Computed values

formula  space group  method  result  experiment
Mg2Sn2AsP3  C2  r2SCANh  electronic contribution to the dielectric constant 8.01; lowest optical phonon frequency ω_opt(Γ) 85 cm^-1; maximum zone-center phonon frequency with LO-TO splitting 386 cm^-1  -
Gd6WO12  R-3  HSE06  electronic contribution to the dielectric constant 4.12; lowest optical phonon frequency ω_opt(Γ) 83 cm^-1; maximum zone-center phonon frequency with LO-TO splitting 803 cm^-1; mean infrared-active phonon frequency 152 cm^-1; maximum principal refractive index n_max 2.05  -
alpha-Mg2SiO4  -  r2SCAN+U  electronic contribution to the dielectric constant 2.72; minimum optical vibrational frequency 103 cm^-1; maximum zone-center phonon frequency with LO-TO splitting 1076 cm^-1; 1/ε_∞ − 1/ε_0 0.222  -
sulvanite-type Cu3TaSe4  -  HSEsol  electronic contribution to the dielectric constant 5.97; lowest optical phonon frequency ω_opt(Γ) 73 cm^-1; maximum zone-center phonon frequency with LO-TO splitting 295 cm^-1  -
A-site-ordered perovskite SrCu3Sn4O12  -  HSE06, on the structure from r2SCAN+U  electronic contribution to the dielectric constant 4.28  -
Zn3BeTe4  P-43m  r2SCAN  electronic contribution to the dielectric constant 7.58  -
Sr5Ta2O10  P21  r2SCANh  electronic contribution to the dielectric constant 3.45; lowest optical phonon frequency ω_opt(Γ) 29 cm^-1; maximum zone-center phonon frequency with LO-TO splitting 815 cm^-1  -
NdCu3S3  P-31m  HSE06  electronic contribution to the dielectric constant 7.69; lowest optical phonon frequency ω_opt(Γ) 74 cm^-1; maximum zone-center phonon frequency with LO-TO splitting 328 cm^-1  -
Ga2GeSe  I-42d  r2SCANh  electronic contribution to the dielectric constant 11.22; lowest optical phonon frequency ω_opt(Γ) 71 cm^-1; maximum zone-center phonon frequency with LO-TO splitting 307 cm^-1  -
petedunnite (CaZnSi2O6)  C2/c  r2SCAN  electronic contribution to the dielectric constant 3.06; lowest optical phonon frequency ω_opt(Γ) 107 cm^-1; maximum zone-center phonon frequency with LO-TO splitting 1124 cm^-1; lowest IR-active phonon frequency 120 cm^-1; static birefringence 0.425  -
Ta3O7F  Cmm2  r2SCANh  electronic contribution to the dielectric constant 4.70; lowest optical phonon frequency ω_opt(Γ) 54 cm^-1; maximum zone-center phonon frequency with LO-TO splitting 988 cm^-1  -
DyBi2O4Cl  P4/mmm  r2SCANh  electronic contribution to the dielectric constant 4.86; lowest optical phonon frequency ω_opt(Γ) 59 cm^-1; maximum zone-center phonon frequency with LO-TO splitting 564 cm^-1  -
SrThN2  R-3m  r2SCANh  electronic contribution to the dielectric constant 6.46; lowest optical phonon frequency ω_opt(Γ) 87 cm^-1; maximum zone-center phonon frequency with LO-TO splitting 539 cm^-1  -
ordered Mg0.5Zn0.5S  Pna2_1  r2SCANh  electronic contribution to the dielectric constant 4.32; lowest optical phonon frequency ω_opt(Γ) 76 cm^-1; maximum zone-center phonon frequency with LO-TO splitting 410 cm^-1  -
monoclinic InVO4  C2/m  HSE06  electronic contribution to the dielectric constant 3.63; lowest optical phonon frequency ω_opt(Γ) 48 cm^-1; maximum zone-center phonon frequency with LO-TO splitting 1084 cm^-1  -
BaSrY4O8  Pmc2_1  HSE06  electronic contribution to the dielectric constant 3.74; lowest optical phonon frequency ω_opt(Γ) 59 cm^-1; maximum zone-center phonon frequency with LO-TO splitting 637 cm^-1  -
Ga2SbAs  I-42d  HSE06+D3  electronic contribution to the dielectric constant 12.03; lowest optical phonon frequency ω_opt(Γ) 65 cm^-1; maximum zone-center phonon frequency with LO-TO splitting 285 cm^-1  -
TiSn2O4  P42/mbc  r2SCANh  electronic contribution to the dielectric constant 6.04; lowest optical phonon frequency ω_opt(Γ) 49 cm^-1; maximum zone-center phonon frequency with LO-TO splitting 670 cm^-1  -
ZnInGaO4  R3m  r2SCANh  electronic contribution to the dielectric constant 3.84; lowest optical phonon frequency ω_opt(Γ) 92 cm^-1; maximum zone-center phonon frequency with LO-TO splitting 679 cm^-1  ZnInGaO4 (phase not stated): electronic permittivity = 3.6
beta-MgMoO4  C2/m  r2SCAN  electronic contribution to the dielectric constant 3.17; lowest optical phonon frequency ω_opt(Γ) 41 cm^-1; maximum zone-center phonon frequency with LO-TO splitting 1025 cm^-1  -
BaCaTi2O6  Amm2  HSE06  electronic contribution to the dielectric constant 4.80; lowest optical phonon frequency ω_opt(Γ) 31 cm^-1; maximum zone-center phonon frequency with LO-TO splitting 849 cm^-1  -
cubic SrTiO3  Pm-3m  r2SCANh  electronic contribution to the dielectric constant 5.23; lowest optical phonon frequency ω_opt(Γ) -85 cm^-1; maximum zone-center phonon frequency with LO-TO splitting 788 cm^-1  electronic permittivity = 5.1 (cubic perovskite, single crystal, ellipsometry)
sodalite-type Ca4Al6O12Te  -  r2SCANh  electronic contribution to the dielectric constant 2.81; lowest optical phonon frequency ω_opt(Γ) 47 cm^-1; maximum zone-center phonon frequency with LO-TO splitting 924 cm^-1  -
Ag2MgGeO4  Pc  r2SCAN  electronic contribution to the dielectric constant 4.06; lowest optical phonon frequency ω_opt(Γ) 44 cm^-1; maximum zone-center phonon frequency with LO-TO splitting 804 cm^-1; 1/ε_∞ − 1/ε_0 0.13439  -
benitoite-type BaSnSi3O9  -  r2SCANh  electronic contribution to the dielectric constant 2.69; lowest optical phonon frequency ω_opt(Γ) 64 cm^-1; maximum zone-center phonon frequency with LO-TO splitting 1140 cm^-1  -
Rb2Zn2O3  P21/c  r2SCAN  electronic contribution to the dielectric constant 3.76; lowest optical phonon frequency ω_opt(Γ) 55 cm^-1; maximum zone-center phonon frequency with LO-TO splitting 610 cm^-1; lowest IR-active phonon frequency 74 cm^-1; static birefringence 0.438  -
BiScTe3  R3m  r2SCAN  electronic contribution to the dielectric constant 14.77  -
Pb2MgWO6  Fm-3m  r2SCAN  electronic contribution to the dielectric constant 5.94; lowest optical phonon frequency ω_opt(Γ) -126 cm^-1; maximum zone-center phonon frequency with LO-TO splitting 849 cm^-1  -
KPbIO6  P312  HSE06  electronic contribution to the dielectric constant 3.03; lowest optical phonon frequency ω_opt(Γ) 91 cm^-1; maximum zone-center phonon frequency with LO-TO splitting 725 cm^-1  -
Ca2Si2As3P  C2  r2SCANh  electronic contribution to the dielectric constant 8.73; lowest optical phonon frequency ω_opt(Γ) 57 cm^-1; maximum zone-center phonon frequency with LO-TO splitting 513 cm^-1  -
LiBi3O6  P21/c  r2SCANh  electronic contribution to the dielectric constant 5.45; lowest optical phonon frequency ω_opt(Γ) -59 cm^-1; maximum zone-center phonon frequency with LO-TO splitting 616 cm^-1  -
popovite (Cu5O2(AsO4)2)  -  HSE06, on the structure from r2SCAN+U  electronic contribution to the dielectric constant 3.91  -